Simulation summary

[B3LYP] CaTiSiO5 (C2/c): volume per atom = 11.8 Å³/atom [experiment: volume 11.45 Å³/atom (diffraction)]
[PBEsol] O20 P5 Rb3 Ti3 (Pca2_1): volume per atom = 13.9 Å³/atom
[revPBE] In3 Ru1 (P4_2/mnm): volume per atom = 23.6 Å³/atom
[revPBE] zircon-type YVO4: volume per atom = 13.9 Å³/atom [experiment: volume 13.28 Å³/atom (diffraction)]
[optB86b-vdW] Nb1 Se3 (P2_1/m): volume per atom = 21.6 Å³/atom [experiment: volume 21.30 Å³/atom (diffraction)]
[PBEsol] sapphire (Al2O3): volume per atom = 8.6 Å³/atom [experiment: volume 8.47 Å³/atom (diffraction)]
[AM05] monoclinic CuF2 (P21/c): volume per atom = 11.8 Å³/atom [experiment: volume 11.45 Å³/atom (diffraction)]
[r²SCAN] perovskite TbScO3: volume per atom = 12.3 Å³/atom [experiment: volume 12.39 Å³/atom (diffraction)]
[optB86b-vdW] spinel FeCr2O4: volume per atom = 10.3 Å³/atom [experiment: volume 10.50 Å³/atom (diffraction)]
[PBE0] skutterudite CoAs3 (Im-3): volume per atom = 17.0 Å³/atom [experiment: volume 17.26 Å³/atom (diffraction)]
[r²SCAN, at 300 K with vibrations] Al: volume per atom = 16.2 Å³/atom [experiment: volume 16.41 Å³/atom (diffraction)]
[r²SCAN0] alpha-Cr: volume per atom = 14.6 Å³/atom [experiment: volume 11.99 Å³/atom (diffraction)]
[LDA] Mn5Si3O12 (Ia-3d): volume per atom = 9.8 Å³/atom [experiment: volume 10.40 Å³/atom (diffraction)]
[PBEsol] Cr3Si-type Mo3Al: volume per atom = 14.9 Å³/atom
[HSE06+D3] alpha-NiS (P63/mmc) (remark: D3 may have made this false): volume per atom = 14.0 Å³/atom [experiment: volume 13.60 Å³/atom (diffraction)]
[BEEF-vdW] Cs2 In2 O16 Te6 (P-1): volume per atom = 19.5 Å³/atom [experiment: volume 17.95 Å³/atom (298 K, diffraction)]